First-principles data

ReMo in R$\bar{3}$m, No. 166, 16 GPa | optB88-vdW | density of states within about 0.2 eV of the Fermi level 0.857 states/eV per atom | mean Fermi velocity 6.830 10⁵ m/s
PdCo$_3$ in Imm2, No. 44, FM state | DFT (PBEsol) | density of states within about 0.4 eV of the Fermi level 0.968 states/eV per atom | spin polarisation near the Fermi level -67.11 % | largest spin moment on one atom 1.737 μB
Mg$_3$H$_4$O$_5$ in P$\bar{3}$m1, No. 164, ε_[1$\bar{1}$00] = -2%, uniaxial | SevenNet-l3i5+D3(BJ) (machine-learned potential) | volume 8.1 Å³/atom
Na2CsS3 in Amm2 | SCAN (remark: doubtful: it includes the strain energy of another functional's geometry) | formation energy -0.98 eV/atom
La2PtCdGe2 in P-6m2 | PET-OMAD-S (machine-learned potential) (remark: without LO-TO splitting) | highest zone-center phonon frequency 221 cm-1
GaMo$_2$C MAX phase in P6$_3$/mmc, No. 194, (11$\bar{2}$0)-plane biaxial strain: -3.6%, cell clamped out of plane | PET-OMat-S (machine-learned potential) | energy relative to the unstrained cell 51.97 meV/atom | mean in-plane stress, positive in tension -19.01 GPa
V3B4 in Immm | revTPSS | density of states within about 0.2 eV of the Fermi level 0.403 states/eV per atom
FeCa$_3$N$_3$ in P6$_3$/m, No. 176 | DFT-LDA | volume 14.8 Å³/atom
SnPb$_3$ in C2/m, No. 12 | DFT (PBE) (remark: doubtful) | mean Fermi velocity 11.50 10⁵ m/s
W$_4$Se$_5$Te$_3$ in P3m1, No. 156 | PET-OMAD-S+D3(BJ) (machine-learned potential) | formation energy -0.36 eV/atom
In3GaP4 in Amm2 | HSE06@PBE | calculated band gap 1.34 eV; vs experiment: In0.75Ga0.25P (P63mc): band gap = 1.6 eV (nanostructure, 10 K, photoluminescence assigned to band-to-band emission)
KNaH2S2 in Pm, -1.5% biaxial strain in the (001) plane | PET-OMat-S (machine-learned potential) | volume 21.1 Å³/atom
eta2-CuAl in C2/m, No. 12, ε_[100] = +0.8%, uniaxial | EAM (force field) | volume 13.5 Å³/atom; vs experiment: unstrained CuAl (C2/m): volume = 14.03 Å³/atom (diffraction)
double perovskite barium ferromolybdate | PET-OMat-S (machine-learned potential) | volume 13.9 Å³/atom; vs experiment: volume = 13.13 Å³/atom (diffraction)
BiLiCs$_2$Cl$_6$ in Fm$\bar{3}$m, No. 225, 4 GPa | SevenNet-l3i5 (machine-learned potential) | volume 27.0 Å³/atom
Ga5AlP6 in Cm | MACE-MPA-0 (machine-learned potential) | volume 21.0 Å³/atom
Al$_2$CS in R3m, No. 160, [1$\bar{1}$00] axis strained by +1%, remaining dimensions unchanged | PET-OMAD-S (machine-learned potential) (remark: without LO-TO splitting) | highest zone-center phonon frequency 723 cm-1
TiTaAlC in P-6m2 | DFT (PBEsol) | density 8.030 g/cm³ | mean distance to the nearest neighbour 2.301 Å | lattice constant a 3.045 Å | lattice constant c 27.59 Å
MoTaN$_2$ in P$\bar{3}$m1, No. 164, (10$\bar{1}$0) in-plane biaxial strain of +1.6% | DFT (PBEsol) | volume 10.4 Å³/atom
Mo$_2$SSe$_3$, two-dimensional (2D) nanosheet, +0.75% in-plane biaxial strain | DFT (PBEsol) (remark: doubtful) | ionization energy 5.69 eV
PbTiO$_3$ (lead titanium oxide) in R3m, No. 160 | MACE-MPA-0 (machine-learned potential) | volume 13.0 Å³/atom; vs experiment: PbTiO3 (P4mm): volume = 12.67 Å³/atom (158 K, diffraction)
SnSSe, two-dimensional (2D) nanosheet, uniaxial strain of -0.75% in the sheet plane, transverse to the shortest primitive vector | HSE06@PBE | calculated smallest direct gap 2.092 eV
GeSiCSn in Cm, No. 8, 20 GPa | DFT-LDA | density of states within about 0.2 eV of the Fermi level 0.275 states/eV per atom
NiCrY$_2$O$_6$ in P2$_1$/c, No. 14 | r2SCAN meta-GGA | largest spin moment on one atom 2.540 μB